Computed values

Al4P3Sb [P-4m2] by BEEF-vdW -> V/N 23.0 Å³/atom
K4Mg2SnSi [Amm2] by PET-OMat-S (machine-learned potential) -> V/N 37.3 Å³/atom
Cd4Zn6TeS3Se6 [Pm] by Stillinger-Weber (force field) -> V/N 24.4 Å³/atom
PbMgSn3Se2Te3 [Amm2], (001)-plane biaxial strain: +0.5% by r2SCAN -> V/N 30.3 Å³/atom
AuPTe [Cm], +2.4% [010] uniaxial strain by PET-OMat-S (machine-learned potential) (remark: doubtful: it relaxed to a cell whose proportions differ from the given one's by over 8%) -> V/N 24.6 Å³/atom
CsCl-type PbS, at 3 GPa by r2SCAN -> V/N 23.0 Å³/atom [experiment: PbS (Fm-3m) at ambient pressure: volume = 25.98 Å³/atom (200 K, diffraction)]
Ru4Ni5 [I4/mmm] by HSE06 -> V/N 11.8 Å³/atom
Hg5ZnS2Te4 [P3m1], +1% [1-100] uniaxial strain by Stillinger-Weber (force field) -> V/N 29.7 Å³/atom